Simulation summary

PBEsol predicts that LiRbSe in P4/nmm has a hole effective mass m_h* harmonically averaged over directions of 0.881 mₑ, a Hill shear modulus of 14.39 GPa, a modulus of elasticity (Hill average) of 35.93 GPa, a C11 of 47.19 GPa and a C12 of 11.13 GPa.
rev-vdW-DF2 gives CuIn in P4/nmm a V/N of 18.4 Å³/atom.
LDA gives SnCdO3 in R-3 (in the unit cell of CdTiO3) a m_e* of 0.23 mₑ.
PET-OMAD-S (machine-learned potential) predicts that wurtzite CdS in P6_3mc has a C44 of 14.49 GPa, a VRH Poisson's ratio of 0.374, an isotropic aggregate V_P of 4.121 km s⁻¹, a transverse acoustic velocity v_T in polycrystalline form of 1.851 km s⁻¹ and a Debye temperature derived from elastic moduli of 213.2 K. When it is measured, the C44 is 15.04 GPa (wurtzite), the Poisson's ratio is 0.364 (isotropic average of measured elastic constants), the longitudinal speed of sound is 4500 m/s (hexagonal, point group 6mm, single crystal, extensional mode), the transverse speed of sound is 1800 m/s (hexagonal, point group 6mm, single crystal, shear mode) and the Debye temperature is 215 K (from elastic constants, low-temperature limit, T = 0).
r2SCAN+D3(BJ) predicts that gray antimony (Sb) has a max. Γ phonon freq. (computed cell) of 154.5 cm⁻¹.
PBEsol gives zircon-type LuPO4 in I4_1/amd a lattice constant a of 6.795 Å, a cell length c of 5.952 Å, a ρ_calc of 6.524 g cm⁻³, an average nearest-neighbour interatomic distance of 1.665 Å and a mean P–neighbor distance (4 nearest neighbors) of 1.548 Å. Experiment gives it a = 6.798, c = 5.961 Å (zircon) and a density of 6.5 g/cm³ (single crystal, Ce-activated).
LDA gives AlCu2Ni in F-43m a calculated energy band gap of 0.00 eV.
r2SCAN predicts that PtTe in P6_3/mmc (in the unit cell of ZrTe) has a free-carrier plasma energy in the ab plane of 5.527 eV, a direction-averaged ρλ of 9.743 10⁻¹⁶ Ω m², a ρλ figure of merit for basal-plane transport of 12.14 10⁻¹⁶ Ω m² and a ρ_0λ along c of 6.983 10⁻¹⁶ Ω m².
PBE+D3(BJ) predicts that AuCs in Pm-3m (-3.6% strain along the [001] axis, no transverse cell relaxation) has a hole effective mass m_h* harmonically averaged over directions of 0.150 mₑ, a strain energy E_s of 3.470 meV atom⁻¹ and a σ (uniaxial, tension positive) of -0.789 GPa.
PBEsol predicts that AlMoNbTi in F-43m (in the unit cell of TiNbMoRu) has an average nearest-neighbour interatomic distance of 2.705 Å and a ⟨d⟩ from the Al site to its 8 NNs of 2.705 Å.
LDA predicts that LaAuGe in P63mc (remark: doubtful) has a density of states within about 0.2 eV of the Fermi energy of 0.301 states/eV per atom.
PBE predicts that HfTiCAs in P4/mmm has a density of states within about 0.2 eV of the Fermi energy of 0.425 states/eV per atom and a Fermi-surface average of v_F of 5.341 10⁵ m/s.
PBE predicts that ScYAlN3 in P3m1 has a m_e* of 0.28 mₑ.
PBEsol predicts that scheelite-type TcKO4 has an E_f of -1.81 eV per atom. In experiments on TcKO4 (I41/a), the formation enthalpy is -1035.1 kJ/mol (298 K).
PBEsol predicts that A15 V3Si has a V/N of 12.6 Å³/atom. When V3Si (Pm-3n) is measured, the volume is 13.03 Å³/atom (diffraction).
PBEsol on HSE06 bands + SOC predicts that Zn2STe in R3m has a directionally averaged electron mobility at 300 K of 490.6 cm²/(V s), an electron mobility perpendicular to the c axis at 300 K of 479.4 cm²/(V s), a mobility of electrons parallel to the c axis at T = 300 K of 513.2 cm²/(V s), a μ_e along the stress axis at 300 K of 513.2 cm²/(V s), an average μ_e perpendicular to the stress direction at T = 300 K of 479.4 cm²/(V s) and an orientation-averaged mobility of holes at 300 K of 183.1 cm²/(V s).
PBEsol predicts that hcp Zn has a lattice constant a of 2.634 Å, a cell length c of 4.668 Å, a ρ_calc of 7.742 g cm⁻³, an average nearest-neighbour interatomic distance of 2.634 Å, a shortest Zn–neighbor distance in the first coordination shell of 2.634 Å and a d_max from Zn to its first coordination shell of 2.786 Å. Measurements on Zn (P63/mmc) find a = 2.66, c = 4.94 Å (hexagonal) and a density of 7.1 g/cm³ (hcp, 298 K).
PBE+D3(BJ) gives zinc-blende CdTe in F-43m (+1% biaxial strain in the (001) plane) a calculated lowest direct band-gap energy E_dir of 0.762 eV. Experiment gives unstrained CdTe (F-43m) a band gap of 1.51 eV (single crystal, 300 K, optical absorption).
PBEsol predicts that cubic NbC (at a pressure of 1.5 GPa) has an electron-phonon coupling strength λ of 0.791 and an electron mean free path (EMFP) at 300 K of 4.198 nm. In the lab, NbC (Fm-3m) at ambient pressure shows an electron–phonon coupling constant of 0.61.
SevenNet-0 (machine-learned potential) predicts that Al2Ti4CN in P-3m1 has an E_f of -1.00 eV per atom.
r2SCAN gives MoNb in P2_1/m a V/N of 16.7 Å³/atom.
B3LYP gives GaScN2 in P3m1 ((0001) in-plane biaxial strain of +2%) a calculated energy band gap of 3.38 eV.
PBEsol predicts that half-Heusler SnCoNb has a V/N of 17.0 Å³/atom. Measurements on it find a volume of 17.53 Å³/atom (diffraction).
r2SCAN gives NiAs-type PdTe (remark: doubtful) an electron mean free path (EMFP) at 300 K of 4.802 nm.
PET-OMAD-S (machine-learned potential) predicts that In2MgGeN4 in I-4 has a minimum optical phonon frequency ω_min at the Γ point (imaginary modes negative) of 129.8 cm⁻¹.
PBEsol gives Ni3O in P6_322 an E_f of -0.05 eV per atom.
PBEsol gives zinc-blende AlAs in F-43m a ρ_calc of 3.691 g cm⁻³, an average nearest-neighbour interatomic distance of 2.460 Å, a lattice constant a of 5.681 Å and a ⟨d⟩ from the As site to its 4 NNs of 2.460 Å. When it is measured, the density is 3.73 g/cm³ (300 K) and a = 5.66 Å (zincblende, 291 K).
GW (G0W0@PBE) predicts that CsCl-type CsBr in Pm-3m (at a pressure of 8 GPa) has a calculated energy band gap of 6.08 eV. Measurements on CsBr (Pm-3m) at ambient pressure find a band gap of 7.3 eV.
LDA predicts that Heusler Pd2LiGe in Fm-3m has a bulk elastic modulus of 156 GPa.
PBEsol predicts that NbTa3C4 in Pm-3m has an E_f of -0.67 eV per atom.
WC gives α-LiFeO2-type InLiO2 a hole effective mass m_h* harmonically averaged over directions of 1.060 mₑ.
PBEsol predicts that ScInN2 in P4/mmm (at 3 GPa) has a minimum optical phonon frequency ω_min at the Γ point (imaginary modes negative) of 152.9 cm⁻¹, an average lattice thermal conductivity at 300 K of 19.25 W/m-K, a lattice thermal conductivity κ_⊥ (normal to c) at 300 K of 20.34 W/m-K, a phonon thermal conductivity along the c-axis at 300 K of 17.08 W/m-K and a direction-averaged lattice contribution to the thermal conductivity at 300 K with every element isotopically pure of 19.27 W/m-K.